Formula & Symmetry & System & Method & Remark & Result & measured \\
\hline
tetragonal SrCdBiF & P4/nmm & [110] axis strained uniaxially by +2% & HSE06 hybrid DFT & - & ⟨ε_⊥⟩ -0.722 % & - \\
TiP-type ZrAs & - & P63/mmc symmetry prior to optimization & HSE03+SOC & - & calculated band-gap energy 0.00 eV & band gap 0 eV (metallic, no gap) \\
tetragonal TaMo8 & I4/mmm & [001], [100] shear strain component = +1.5% & r2SCAN meta-GGA & - & mean NN distance 2.705 angstrom; distance from molybdenum to the closest atom in its first coordination shell 2.679 angstrom; maximum distance from Mo to its first-shell neighbors 2.781 angstrom & - \\
tetragonal CsRb2TcO4 & I-4 & - & HSE06 hybrid DFT & doubtful: two programs disagree under PBEsol & mean NN distance 2.203 angstrom; average Tc-site bond length (4 nearest neighbors) 1.799 angstrom & - \\
trigonal AlB7N8 & P3m1 & - & optB88-vdW & - & calculated band-gap energy 3.33 eV & - \\
NbSi4C5 & P3m1 & - & r2SCAN meta-GGA & - & average volume per atom 11.1 Å^3/atom & - \\
tetragonal InSc2N3 & I-4m2 & - & DFT-LDA & - & average volume per atom 14.3 Å^3/atom & - \\
TlInCd2F4Cl2 & I4mm & - & rVV10 & - & density ρ 5.291 g/cm^3; mean NN distance 2.424 angstrom; lattice parameter along the a axis 6.277 angstrom; lattice constant c 11.01 angstrom; mean bond length at the Tl site for 4-fold coordination 2.878 angstrom; mean bond length at the In site for 4-fold coordination 2.737 angstrom & - \\
tetragonal EuAg2Si2 & I4/mmm & - & PBEsol+U+SOC & - & net magnetic moment μ 1.39 μB per atom & - \\
monoclinic Rb2ZrClI3Br2 & Cm & - & r2SCAN+D3(BJ) & - & one-third of the trace of the high-frequency dielectric tensor 3.455; long-wavelength index of refraction (isotropic average) 1.859 & - \\
hexagonal Li3Sr3P2Sb & P-62m & - & vdW-DF2 & - & lowest zone-center optical phonon frequency (negative if imaginary) 84.08 1/cm & - \\
Pb2MgSe3 & P-3m1 & - & DFT (PBEsol) & - & average volume per atom 25.7 Å^3/atom & - \\